PBE+SOC run on AuAg (R-3m) finished: density of states within about 0.2 eV of the Fermi level = 0.294 states/eV per atom, mean Fermi velocity = 12.73 10⁵ m/s
CHGNet 0.3.0 (machine-learned potential) run on O10P2TaV (Amm2) finished: volume = 13.7 Å³/atom
PET-OMAD-S+D3(BJ) (machine-learned potential) run on GeN2Sn (Ima2), ε_biax = +0.5% in the (001) plane finished: volume = 13.6 Å³/atom
SCAN run on Pt2Sn (P6_3/mmc), at a pressure of 10 GPa finished: volume = 15.9 Å³/atom
SevenNet-l3i5 (machine-learned potential) run on cubic perovskite BaO3Zr, relaxed from orthorhombic Amm2 finished: energy relative to the P63/mmc structure = -53.62 meV/atom
PBEsol run on CrO4V (Cmmm) finished: volume = 9.5 Å³/atom; vs measured: CrO4V (Cmcm): volume = 11.38 Å³/atom (diffraction)
PBE run on Ti2Co3Al3 (P-4m2), +0.75% biaxial strain in the (001) plane finished: strain normal to the (001) plane = -0.873 %
PBE run on CdIMnP (P3m1) finished: formation energy = -0.06 eV/atom
RPBE run on BaHf2O6Pb (Pmm2) finished: mean electron effective mass = 0.92 m_e
PBEsol run on B1 InN, geometry optimized from Pmmn (remark: doubtful: it includes the strain energy of another functional's geometry) finished: energy relative to the zinc blende structure = 157.0 meV/atom
SevenNet-l3i5 (machine-learned potential) run on Pt4GeSi (Pmc21) finished: formation energy = -0.50 eV/atom
PBEsol run on PtInSn (P4/mmm) finished: volume = 22.0 Å³/atom
optB86b-vdW+U run on VOBr, sheet, +2% biaxial strain in its plane (remark: doubtful: the run may have ended in a false, metastable or unconverged electronic or spin state) finished: density of states within about 0.2 eV of the Fermi level = 0.694 states/eV per atom, spin polarisation near the Fermi level = 100 %, largest spin moment on one atom = 1.994 μB
r²SCAN run on LiAgCl2 (R-3m), -3% uniaxial strain along [0001] finished: mean electron effective mass = 0.40 m_e
HSE06@PBE run on AuI (P42/ncm) finished: computed band gap = 2.13 eV
vdW-DF-cx run on C2HfSiTa2 (P-3m1) finished: density of states within about 0.2 eV of the Fermi level = 0.590 states/eV per atom
PBE run on PbCdSe2 (R-3m) (remark: doubtful) finished: static dielectric constant = 96.6
rev-vdW-DF2 run on InB2N3 (P63/mmc) finished: formation energy = 0.31 eV/atom
MACE-MPA-0 (machine-learned potential) run on HfKLaNbO6 (F-43m), at a pressure of 2.5 GPa finished: volume = 13.5 Å³/atom
optB86b-vdW run on Cd2OS (P3m1), ε_biax = +2.4% in the (0001) plane finished: volume = 21.2 Å³/atom
GW (G₀W₀@LDA) run on 2H-Se2W (P6_3/mmc), (0001) in-plane biaxial strain of +1%, no out-of-plane cell relaxation (remark: doubtful) finished: computed band gap = 0.71 eV; vs measured: unstrained Se2W (P63/mmc): band gap = 1.22 eV (indirect)
PBEsol run on PdSi2Ti (Pmmm) finished: lowest optical phonon at the zone centre (negative if imaginary) = 91.35 cm⁻¹
PBE run on C5Ti4W (R-3m), ε_biax = +1.6% in the (0001) plane finished: strain normal to the (0001) plane = -0.929 %
r2SCAN+rVV10 run on AsIn3Sb2 (I4/mmm) (remark: doubtful: the k-mesh, or the interpolation on it, may be too coarse) finished: density of states within about 0.2 eV of the Fermi level = 0.561 states/eV per atom